compound, symmetry, system, functional, remark, result, measured
TaNi₅, F-43m, "point defect Cu_{Ni} (16-fold site), sublattice concentration 1/20", hybrid DFT (HSE06), -, density of states N(E) averaged over approximately EF ± 0.4 eV 0.456 states/eV per atom, -
In₃GaAs₄, P-4m2, "point defect V_{As}⁰ (site 4 of 5), 32 atoms/cell", r²SCAN+D4, doubtful, total spin magnetic moment of the cell 0.481 Bohr magnetons; largest local magnetic moment (spin contribution) 0.051 Bohr magnetons, -
Pd₅Au₂Cu, Pbam, "point defect V_{Cu}⁰, 32 atoms/cell", DFT (r2SCAN), -, density of states N(E) averaged over approximately EF ± 0.4 eV 1.037 states/eV per atom, -
Ge3SSeTe, Cm, -, DFT-LDA, -, theoretical band-gap energy 0.27 eV, -
lithium aluminum selenide, Pna2₁, -, revTPSS, -, theoretical minimum direct band gap 3.465 eV, "band gap = 3.6 eV (powder, optical band gap)"
LiAg₂ScBi₂, C2/m, -, DFT (PBEsol), "doubtful: the average over energy may be far from the value at the Fermi level itself, and can even change the other way", density of states N(E) averaged over approximately EF ± 0.4 eV 0.380 states/eV per atom, -
MnNi3Te4, P-43m, -, optB86b-vdW, not the ground state, theoretical band-gap energy 0.00 eV, -
CaLaS₂, -, "slab model of the (110) surface, thickness ≈ 12 Å, indexed as {100} in the underlying cubic cell, Mg substituted for the outermost Ca", hybrid DFT (HSE06), -, density of states N(E) averaged over approximately EF ± 0.2 eV 0.333 states/eV per atom, -
NbNi₂Sn, Fm-3m, "point defect V_{Ni}⁰, 32 atoms/cell", DFT (r2SCAN), -, mean radial shift ⟨Δr⟩ of the defect's first neighbours (negative if inward) -0.030 Å; maximum atomic displacement in the host lattice 0.081 Å, -
IrRh4, -, "(110) film, about 8 Å thick ({210} on the underlying cubic axes)", mBEEF, -, theoretical band-gap energy 0.00 eV, -
rocksalt zirconium mononitride, -, "vanadium-on-Zr substitution, 6.25% V substitution", DFT (r2SCAN), -, a-axis lattice constant 4.566 Å; average distance from the impurity site to the 6 nearest atoms 2.265 Å; change in cell volume per atom -1.452 %, -
Rh₂Cu₅, C2/c, -, HSEsol, -, theoretical band-gap energy 0.00 eV, -
In9Sn2Bi, P4/mmm, "neutral In interstitial, 24-atom cell", hybrid DFT (HSE06), -, density of states N(E) averaged over approximately EF ± 0.4 eV 0.418 states/eV per atom, -
HfFe4Al, F-43m, "V substituting for Hf, 1 in 4", AM05, doubtful, density of states N(E) averaged over approximately EF ± 0.4 eV 0.841 states/eV per atom; spin polarisation of the electronic states near the Fermi level -2.92 %; total spin magnetic moment of the cell 24.83 Bohr magnetons; largest local magnetic moment (spin contribution) 1.758 Bohr magnetons, -
CsRbBr2F2, I4mm, "Ba substituting for Rb, 1 in 5", mBEEF, doubtful: it includes the strain energy of another functional's geometry, ΔE_sub -2.96 eV, -
lanthanum fluoride sulfide, Pnma, -, TASK, -, theoretical maximum bandgap in the neighbourhood of the Fermi energy 4.323 eV; theoretical HOMO-LUMO gap 4.323 eV, LaSF (P4/nmm): optical gap = 2.8 eV (at an unstated temperature)